Simulation summary

Formula	Symmetry	System	lab value	Theory	Remark	Result
pre-perovskite PbTiO3	-	-	volume 14.65 Å³/atom (293 K, diffraction)	PBE	-	cell volume per atom 15 A^3/atom
ZrWSi2	Pmmm	-	-	PET-OMAD-S (machine-learned potential)	-	bulk modulus K 168 GPa
ScInAlN3	P3m1	on the lattice of ScGaAlN3	-	PBEsol	-	εs 23
Ge7C	P3m1	-	-	PBEsol	doubtful: it includes the strain energy of another functional's geometry	ΔHf 0.4 eV per atom
Ti4CN3	R-3m	+1.5% biaxial strain in the (0001) plane	-	PBEsol	-	relative change in the (0001) interplanar spacing -0.939 %
Ga5AlP2As4	R3	-	-	GFN1-xTB (tight binding)	-	elastic modulus C44 25.71 GPa
oldhamite (CaS)	-	-	volume 23.03 Å³/atom (diffraction)	r2SCAN	-	cell volume per atom 23 A^3/atom
MgZn4O5	P3m1	+1% uniaxial strain along [1-100]	-	PBEsol	-	mean transverse strain ε_trans -0.360 %
InGaAs2	P3m1	-	-	PET-MAD-S 1.6 (machine-learned potential)	-	ΔHf -0.4 eV per atom
BaCa2Ti3O9	Cmmm	-	-	r2SCAN	doubtful	direction-averaged hole mass mh (harmonic mean) 1.178 m₀
FePdSi4	R-3m	-1.5% biaxial strain in the (0001) plane	-	r2SCAN	-	cell volume per atom 14 A^3/atom
CsNiI3	P6_3/mmc	-	-	r2SCAN+rVV10	-	largest local magnetic moment (spin contribution) 1.413 μB